DFT results

A neutral O-site vacancy in La$_2$OS$_2$ in Ibam (30 atoms per supercell) was studied in hybrid DFT (HSE06) (remark: doubtful: the moment doesn't fit the electron count, so bands are partly filled on this k-mesh), where its theoretical widest gap near the Fermi level equals 1.851 eV, its theoretical gap between filled and empty levels equals 0.000 eV, its net spin moment of the cell equals 1 μB and its largest spin moment on one atom equals 0.073 μB.
N at the O position (2-fold site) in SrH$_2$PbO$_2$Br$_2$ in Cm (1/16 substitution) was studied in DSH, where its theoretical widest gap near the Fermi level equals 3.530 eV, its theoretical gap between filled and empty levels equals 3.530 eV, its net spin moment of the cell equals 1 μB and its largest spin moment on one atom equals 0.612 μB.
Within DFT (LDA), W at the Si position in zircon-type hafnium orthosilicate (1/8 substitution) is found to have a theoretical widest gap near the Fermi level of 3.067 eV and a theoretical gap between filled and empty levels of 0.455 eV. In the lab, undoped HfSiO4 (amorphous) shows a band gap of 6.0 eV.
A neutral S-on-Se antisite (site 3 of 3) in Ga8Se3S5 in P3m1 (48-atom cell) was studied in DD-r²SCANH, where its theoretical widest gap near the Fermi level equals 2.635 eV and its theoretical gap between filled and empty levels equals 2.635 eV.
Within r²SCANh, a neutral Lu-site vacancy in monoclinic KLuW (48 atoms per supercell) is found to have a theoretical widest gap near the Fermi level of 2.238 eV, a theoretical gap between filled and empty levels of 0.319 eV, a net spin moment of the cell of 1 μB and a largest spin moment on one atom of 0.701 μB.
Nb at the Sc position in rocksalt scandium mononitride (1/16 substitution) was studied in hybrid DFT (HSE06), where its theoretical widest gap near the Fermi level equals 0.659 eV and its theoretical gap between filled and empty levels equals 0.000 eV. Experimentally, undoped ScN (Fm-3m) has a band gap of 0.9 eV.
Within TASK, Te at the Se position (site 2 of 2) in Al$_2$Cu$_2$SSe$_3$ in C2 (1/18 substitution) is found to have a theoretical widest gap near the Fermi level of 2.359 eV and a theoretical gap between filled and empty levels of 2.359 eV.
Neutral antisite P on the As sublattice (site 1 of 4) in GaIn$_2$PAs$_2$ in Pm (24 atoms per supercell) was studied in hybrid DFT (HSE06), where its theoretical widest gap near the Fermi level equals 0.699 eV and its theoretical gap between filled and empty levels equals 0.699 eV.
Ca at the Ga position in β-gallium monosulfide in P6$_3$/mmc (1/16 substitution) was studied in r²SCAN+D3(BJ), where its theoretical widest gap near the Fermi level equals 0.714 eV and its theoretical gap between filled and empty levels equals 0.714 eV. In the lab, undoped GaS (beta polytype, hexagonal, P63/mmc) shows a band gap of 2.53 eV (300 K, photomodulated reflectance).
Se at the Si position (site 1 of 2) in B$_3$Si in Imma (1/16 substitution) was studied in evGW0@r²SCAN, where its theoretical widest gap near the Fermi level equals 1.859 eV and its theoretical gap between filled and empty levels equals 1.859 eV. When undoped B3Si (Imma) is measured, the band gap is 2.0 eV (diffuse reflectance).
I substituting for Te (site 2 of 2) in Zn5STe4 in Cm (1 in 12) was studied in optB86b-vdW, where its theoretical widest gap near the Fermi level equals 0.981 eV and its theoretical gap between filled and empty levels equals 0.000 eV.
Neutral antisite Na on the Br sublattice in Na$_4$BrI$_3$ in Pm$\bar{3}$m (32 atoms per supercell) was studied in DD-RSH-CAM, where its theoretical widest gap near the Fermi level equals 3.737 eV and its theoretical gap between filled and empty levels equals 2.630 eV.